DFT results

* lead zirconium tin oxide PbZr$_{23}$Sn$_8$O$_{64}$ (P$\bar{4}$2m): DFT-HSE06 computed bandgap 3.87 eV
* Hf$_2$RbSbS$_6$ (C2/m): DFT-r2SCAN computed bandgap 2.00 eV
* copper tantalum molybdenum oxide CuTa$_{12}$Mo$_{11}$O$_{48}$ (Fmmm): r²SCAN+U computed bandgap 0.79 eV
* bismuth oxide Bi$_2$O$_3$ (P2$_1$/m): r²SCAN+D4 computed bandgap 0.85 eV [experiment: Bi2O3 (monoclinic alpha (JCPDS 71-2274), P21/c): band gap 2.79 eV (powder, UV-vis diffuse reflectance)]
* GeSi5C6 (P3m1): DD-r²SCANH with spin-orbit coupling computed bandgap 2.93 eV
* lanthanum rhodium arsenide LaRh$_2$As (Cmcm): DFT-HSE06 computed bandgap 0.00 eV
* zinc uranium oxide ZnUO$_4$ (Imma): DFT-r2SCAN computed bandgap 2.03 eV
* Sr3Hf2O7 (Ccce): DFT-HSE06 computed bandgap 5.76 eV
* PdHf24Ti7O64 (Cm): DFT-r2SCAN computed bandgap 2.20 eV
* Al$_8$Li$_3$FrSb$_4$Te$_8$ (I$\bar{4}$m2): DFT-HSE06 computed bandgap 1.90 eV
* BeMgSi$_2$N$_4$ (Pc): DFT-HSE06 computed bandgap 6.35 eV
* V$_8$Lu$_3$PO$_{24}$ (P1): DFT-HSE06 computed bandgap 2.54 eV
* Tl15Sr16AuBr32Cl16 (Cm): r²SCAN+rVV10 computed bandgap 3.67 eV
* Lu2Se3 (Fddd): DFT-HSE06 computed bandgap 2.07 eV
* beta-Ca$_2$SiO$_4$: DFT-r2SCAN computed bandgap 5.66 eV
* B$_7$O$_2$N$_5$F$_2$ (P2$_1$): DD-r²SCANH computed bandgap 7.93 eV
* Ga$_{18}$PdLa$_6$Ca$_5$O$_6$S$_{36}$ (P1): DFT-HSE06 computed bandgap 2.58 eV
* GaOF (Pnma): DFT-HSE06 computed bandgap 5.07 eV
* hafnium sulfide Hf$_5$S$_8$ (R$\bar{3}$m): DFT-r2SCAN computed bandgap 0.00 eV
* beta-GaS (P63/mmc): DD-r²SCANH with spin-orbit coupling computed bandgap 2.72 eV [experiment: band gap 2.59 eV (beta polytype, hexagonal, 77 K)]
* InAlP2 (Pmn21): DFT-HSE06 computed bandgap 2.25 eV [experiment: In0.5Al0.5P (zincblende random alloy, F-43m): smallest direct gap 2.6 eV (film, low-temperature optical absorption)]
* CdSnN2 (Pna21): DFT-HSE06 computed bandgap 0.84 eV
* beryllium titanium nitride Be$_5$TiN$_4$ (Pnnm): DFT-r2SCAN computed bandgap 1.15 eV
* AgInS$_2$O$_8$ (C2/m): r²SCANh computed bandgap 4.01 eV
* ScGaB$_2$O$_6$ (R$\bar{3}$): DFT-HSE06 computed bandgap 6.51 eV
* thulium vanadium boride TmV$_{17}$B$_{36}$ (P6/mmm): DFT-r2SCAN (remark: 4f levels left out) computed bandgap 0.00 eV
* rubidium cerium oxide Rb$_2$CeO$_3$ (C2/m): DFT-HSE06 computed bandgap 4.02 eV
* strontium lanthanum nitride SrLaN$_3$ (C2/m): DFT-r2SCAN computed bandgap 0.00 eV
* W$_{18}$CS$_{35}$ (P3m1): an optimally tuned hybrid with spin-orbit coupling computed bandgap 0.78 eV
* Li5TaO5 (C2/m): DFT-r2SCAN computed bandgap 4.32 eV
* 8H-SiC (P6$_3$mc): r²SCAN+rVV10 computed bandgap 2.10 eV [experiment: band gap 2.86 eV (8H, indirect, exciton gap)]
* K-Ba-Ag compound K$_2$Ba$_3$Ag$_{18}$ (P6/mmm): r²SCAN+rVV10 computed bandgap 0.00 eV